First-principles data

Calculations on a two-dimensional crystal of titanium disulfide (P-3m1, no. 164) (5 monolayers) with r2SCAN yield an average DOS within approximately ±0.2 eV of the Fermi level of 0.085 states/eV per atom. With PET-MAD-S 1.6+D3(BJ) (machine-learned potential), we obtain for ZrSn2PtSe8 (P2/m, no. 10) a bulk modulus of 34 GPa. With PBEsol, we obtain for MgSn2Br6 (P-31m) an electron band mass of 0.33 m_e. With LAK, we obtain for silver copper sulfide (Cmcm, no. 63) a computed direct gap E_g,dir of 0.614 eV. Measurements on AgCuS (room-temperature orthorhombic (beta), Cmc21) find a band gap of 0.9 eV (optical diffuse reflectance). With PBEsol, we obtain for a (001) slab of Ru2Si (Pnma, no. 62) (3.7 Å thick) an average DOS within approximately ±0.2 eV of the Fermi level of 0.853 states/eV per atom. With rev-vdW-DF2, we obtain for a two-dimensional crystal of W2Se3S (Cm, no. 8) (2 monolayers) (remark: doubtful) an EA of 3.97 eV. Calculations on Al on the Ge site (AlGe) in rhombohedral germanium telluride (sublattice concentration 1/16) with r2SCAN (remark: doubtful: it includes the strain energy of another functional's geometry) yield a substitution energy E_sub of -0.17 eV. Calculations on neutral antisite Pd on the Ta sublattice (PdTa) in Ta2PdSe6 (C2/m, no. 12) (pure-element reservoirs, 27-atom supercell) with r2SCAN+rVV10 (remark: doubtful: it includes the strain energy of another functional's geometry) yield a defect formation enthalpy ΔH_f of 3.44 eV.